DFT results

When MgS [P63/mmc, hexagonal] is calculated with r²SCAN, the modulus of rigidity is 24 GPa and the elastic modulus is 63 GPa.
We ran r2SCAN+rVV10 on PbSn [Immm, orthorhombic] and found that its modulus of rigidity is 23.3 GPa and its elastic modulus is 60.6 GPa.
When LuZrCo4 [F-43m, cubic] is calculated with PBEsol, the modulus of rigidity is 82 GPa and the elastic modulus is 216 GPa.
In experiments on NbSi2 (P6222), the shear modulus is 153.2 GPa (single crystal, resonant ultrasound spectroscopy) and the Young's modulus is 362.8 GPa. We ran r²SCAN on C11b NbSi2 and found that its modulus of rigidity is 140 GPa and its elastic modulus is 334 GPa.